Simulation summary

* Au3Ag2 (I4/mmm, #139): r2SCAN+SOC (remark: doubtful: it includes the strain energy of another functional's geometry) formation energy -0.06 eV/atom
* Ga2GeO5 (Pnnm): r2SCAN formation energy -1.97 eV/atom
* In4PbGe3Te4 (Pm, #6): vdW-DF3-opt1 (remark: doubtful: it includes the strain energy of another functional's geometry) formation energy -0.12 eV/atom
* USi2 (I41/amd): HSE06 (remark: doubtful: it includes the strain energy of another functional's geometry) formation energy -0.31 eV/atom [observed: formation enthalpy = -128.1 kJ/mol (tellurium reaction calorimetry)]
* NbSn2PtTe8 (P2/m, #10): rev-vdW-DF2 formation energy -0.20 eV/atom
* CaMgP2Te6 (R3, #146): rev-vdW-DF2 formation energy -0.43 eV/atom
* Zr4N5 (I4/m): HSE06 (remark: doubtful: it includes the strain energy of another functional's geometry) formation energy -1.67 eV/atom
* Nb2In5 (P4/mbm, #127): HSE06 (remark: doubtful: it includes the strain energy of another functional's geometry) formation energy -0.13 eV/atom
* Al3B3N3SbP2 (P31m, #157): vdW-DF3-opt2 formation energy -0.66 eV/atom
* MnCrAl2B2 (C2/m, #12): PET-OMat-S (machine-learned potential) formation energy -0.39 eV/atom
* Tb2Co2Al (Immm, #71): PET-OMat-S (machine-learned potential) formation energy -0.38 eV/atom
* ZrSe2 (R-3m, #166), 2D form, 1L: LDA (remark: doubtful: it includes the strain energy of another functional's geometry) formation energy -1.29 eV/atom
* Ca2RuGa3 (P6_3/mmc, #194): PET-OMAD-S (machine-learned potential) formation energy -0.49 eV/atom
* NiCu3Al2 (P3m1, #156): HSE06 formation energy -0.02 eV/atom
* Ga3B5In4P8As4 (C2, #5): PET-OMat-S (machine-learned potential) formation energy -0.06 eV/atom
* CsTlCu2Cl4 (I222): r2SCAN+SOC (remark: doubtful: it includes the strain energy of another functional's geometry) formation energy -1.12 eV/atom